Computed values

Ti10TaNb (space group C2/m), +3.6% biaxial strain in the (001) plane / DFT-r2SCAN / volume: 18 Å^3/atom
Ge3Si3N8 (space group R3), +1.5% [0001] uniaxial strain / PET-MAD-S 1.6 (machine-learned potential) / volume: 10 Å^3/atom
cubic SrNbO3 / MACE-MPA-0 (machine-learned potential) / volume: 14 Å^3/atom [lab value: SrNbO3 (Pnma): volume 13.07 Å³/atom (diffraction)]
CaPb3 intermetallic (space group Pm-3m) / DFT (LDA) / volume: 28 Å^3/atom [lab value: volume 29.25 Å³/atom (diffraction)]
scandium monosilicide (ScSi) (space group Pnma) / DFT-HSE06 / volume: 18 Å^3/atom
MgHf3N4 (magnesium hafnium nitride) (space group I4/mmm) / DFT-PBEsol / volume: 11 Å^3/atom
In4NP2As (space group Pm) / DFT-PBEsol / volume: 23 Å^3/atom
MoCo3 (space group R-3m) / DFT-r2SCAN / volume: 11 Å^3/atom [lab value: MoCo3 (P63/mmc): volume 11.69 Å³/atom (diffraction)]
V4Mo3Rh intermetallic (space group P4/mmm) / DFT-r2SCAN / volume: 14 Å^3/atom
Zr5NbC5 (zirconium niobium carbide) (space group C2/m), +1.5% [001] uniaxial strain / DFT-PBEsol / volume: 14 Å^3/atom
RbLiGeF6 (space group P312) / DFT-HSE06 / volume: 16 Å^3/atom
PbSn2S3 (lead tin sulfide) (space group P-3m1) / PET-OMat-S (machine-learned potential) / volume: 26 Å^3/atom